DFT results

## ZrCuSiAs-type LaZnAsO
DFT-HSE06 results
calculated minimum vertical gap between the valence and conduction bands: 1.35 eV
calculated band gap with SOC: 1.24 eV
mass per unit volume: 6.41 g cm⁻³
decomposition energy ΔEd (compound minus competing phases): -119 meV/atom
lab value: band gap 1.5 eV (tetragonal ZrCuSiAs-type, quoted from earlier work)

## N1 O2 Ta1 Ti2 (P3121)
DFT-r2SCAN results
average volume per atom: 11 Å3/atom